Simulation summary

Experiment gives LuBi2O4Cl (P4/mmm) a volume of 16.18 Å³/atom (diffraction). According to r²SCAN+rVV10, tetragonal LuBi2O4Cl (P4/mmm, tetragonal) has a cell volume per atom of 16.1 Å3/atom.
In the lab, Nd3InC (Pm-3m) shows a volume of 26.01 Å³/atom (diffraction). According to r2SCAN, antiperovskite Nd3InC has a cell volume per atom of 27.1 Å3/atom.
Experiment gives CuCl (zincblende, F-43m) a band gap of 3.43 eV (4.2 K, direct). According to HSE06, NaCl-type copper(I) chloride has a computed min. direct gap of 4.23 eV.
At the r2SCAN level, Rh3Sn2Ge (P-62m) shows a formation energy of -0.45 eV atom⁻¹.
According to r2SCAN, cubic LiAgGa2 (Fm-3m, cubic) has a density of 6.58 g/cc, an E_coh of 2.66 eV atom⁻¹ and an electronic DOS g(EF) of 0.275 per eV per atom.
At the PBEsol level, LiMgAuIn (F-43m) shows a magnetic moment of 0.00 μ_B/atom.
According to r²SCAN+rVV10, monoclinic PdTa2Se6 (C2/m, monoclinic) has a formation energy of -0.79 eV atom⁻¹.
According to r2SCAN, rhombohedral Lu6WO12 (R-3, rhombohedral) (remark: without LO-TO splitting) has a highest-frequency Γ mode without LO–TO splitting of 806 cm^-1.
At the r2SCAN level, ScRh2Ge2 (I4/mmm) shows a cell volume per atom of 16.6 Å3/atom.
According to r²SCAN, from the optical spectrum, cubic Cu3Al5 (F-43m, cubic) has an ωp,intra of 6.95 eV.
According to PBEsol, cubic Ac3In (Pm-3m, cubic) has a formation energy of -0.22 eV atom⁻¹.
In experiments on SnTe (Fm-3m), the volume is 31.45 Å³/atom (diffraction). At the vdW-DF-cx level, rock-salt tin telluride (Fm-3m, cubic) shows a cell volume per atom of 31.4 Å3/atom.
According to r2SCAN, hexagonal LiSrP (P6_3/mmc, hexagonal) has a magnetic moment of 0.00 μ_B/atom.
According to HSE06, hexagonal ThOBr2 (P6_3/mmc, hexagonal) has a computed band gap Eg of 4.18 eV.
According to Boltzmann equation in PET-MAD, on a structure that the potential relaxed and DFT didn't, tetragonal Ca2ZnN2 (I4/mmm, tetragonal) (temperature: 300) has a ratio of coherences' conductivity κC to total lattice thermal conductivity at room temperature (Boltzmann equation, machine-learned force field) of 3 %, a four-phonon scattering rate normalized to the total rate for heat-carrying phonons at room temperature (BTE with MLP force constants) of 7 % and a mean free path above which phonons carry half of the heat at room temperature (Boltzmann transport, machine-learned potential) of 21.3 nm.
According to r2SCAN, Sr4Al6WO16 (I-4) has a density of 3.71 g/cc, a decomposition energy (negative if stable) of 12 meV per atom and an E_coh of 6.26 eV atom⁻¹.